Computed values

Calculations on YAuOS in R-3m with DFT-r2SCAN (remark: without LO-TO splitting) yield a highest-frequency Γ mode without LO–TO splitting of 461 cm^-1.

Calculations on AsSBr in P-1 with PET-OMat-S+D3(BJ) (machine-learned potential) (remark: without LO-TO splitting) yield a highest-frequency Γ mode without LO–TO splitting of 335 cm^-1.

With DFT-PBEsol, we obtain for Cd2HfO4 in C2/m (biaxially strained by +2.25% in the (001) plane) (remark: without LO-TO splitting) a highest-frequency Γ mode without LO–TO splitting of 662 cm^-1.

Measurements on unstrained BP (zinc blende, F-43m) find a highest zone-centre phonon of 794 cm⁻¹ (300 K, Raman scattering). Calculations on zinc-blende BP in F-43m (+1% uniaxial strain along [110]) with BLYP (remark: without LO-TO splitting) yield a highest-frequency Γ mode without LO–TO splitting of 774 cm^-1.

Calculations on Li2LaAlTe4 in P2/m with PET-MAD-S 1.6 (machine-learned potential) (remark: without LO-TO splitting) yield a highest-frequency Γ mode without LO–TO splitting of 289 cm^-1.

Calculations on Ta3Nb2CN4 in P-6m2 with PET-OMat-S (machine-learned potential) (remark: without LO-TO splitting) yield a highest-frequency Γ mode without LO–TO splitting of 674 cm^-1.

In the lab, SiP (Cmc21) shows a highest zone-centre phonon of 554 cm⁻¹ (polarised Raman). Calculations on silicon phosphide in P-3m1 with rVV10 (remark: without LO-TO splitting) yield a highest-frequency Γ mode without LO–TO splitting of 534 cm^-1.

With MACE-MPA-0 (machine-learned potential), we obtain for Sc2ZnO4 in R3m (remark: without LO-TO splitting) a highest-frequency Γ mode without LO–TO splitting of 608 cm^-1.

With DFT-PBEsol, we obtain for Sn3InO in Pm-3m (+2% biaxial strain in the (001) plane, other dimensions held) (remark: without LO-TO splitting) a highest-frequency Γ mode without LO–TO splitting of 82 cm^-1.

Calculations on InGa3P3As in P3m1 with DFT-PBEsol (remark: without LO-TO splitting) yield a highest-frequency Γ mode without LO–TO splitting of 372 cm^-1.

With DFT-PBEsol, we obtain for In5GaAs3PSb2 in P1 (biaxially strained by +2.4% in the (010) plane) (remark: without LO-TO splitting) a highest-frequency Γ mode without LO–TO splitting of 292 cm^-1.

Calculations on Pb2Cd2S3Te in Pm with HISS (remark: without LO-TO splitting) yield a highest-frequency Γ mode without LO–TO splitting of 300 cm^-1.